phonons alone in PBEsol, at 300 K predicts that Sc₃CS₂ (R3̄m, no. 166) has a mean free path of electrons at 300 K of 7.1 nm.
r2SCAN predicts that Ruddlesden-Popper barium orthoplumbate (I4/mmm, no. 139) has a density of 7.29 g/cm³, an energy above competing phases of -23 meV/atom and a cohesive energy of 4.82 eV/atom. Experiment gives Ba2PbO4 (I4/mmm) a density of 7.34 g/cm³ (tetragonal).
r2SCAN predicts that Zr₃O (R3̄c, no. 167) has a density of 6.69 g/cm³, an energy above competing phases of -13 meV/atom, a cohesive energy of 6.50 eV/atom and a states at Fermi level of 0.34 per eV per atom.
r2SCAN gives PbInIBr₂ (P1̄, no. 2) an electron mass in the lightest direction of 0.57 mₑ, an electron mass in the heaviest direction of 1.52 mₑ, a density-of-states mass of the electrons of 2.36 mₑ, an electrons' distance to the next band at their edge of 0.42 eV, an electrons' least distance to the next band, among the states near their edge of 0.06 eV and a hole mass in the lightest direction of 0.56 mₑ.
a learned potential, on a structure that the potential relaxed and DFT didn't predicts that BaIn₃P (P4/nmm, no. 129) has a volume by a learned potential, on a structure that it relaxed and DFT didn't of 29.34 Å³ per atom, a formation energy by a learned potential, on a structure that it relaxed and DFT didn't of -0.419 eV per atom and an energy above rivals by a learned potential, on a structure that it relaxed and DFT didn't of 163 meV per atom.
r2SCAN+rVV10 gives KPt₂Al₂ (I4/mmm, no. 139) a formation energy of -0.6 eV/atom.
r2SCAN predicts that lithium periodate (I4̄, no. 82) (spin-restricted) has a volume of 19 Å³/atom. Experimentally, LiIO4 (P21/c) has a volume of 14.40 Å³/atom (diffraction).
PBEsol with the coupling to phonons gives Ca₂Rh (Fm3̄m, no. 225) a Sommerfeld coefficient γ of 7.61 mJ/(mol K²).